First-principles data

When mullite-type Bi2Al4O9 is calculated with r2SCAN, the bulk modulus B is 122 GPa. In experiments on it, the bulk modulus is 122 GPa (synchrotron powder XRD in diamond anvil cell).
We ran the RPA on the spins' coupling (on r2SCAN+U's orbitals) on ZnFeRhO4 (Imma) (remark: too small to rank the orders) and found that its FM stabilisation energy in the random-phase approximation (RPA) is -2 meV per magnetic atom.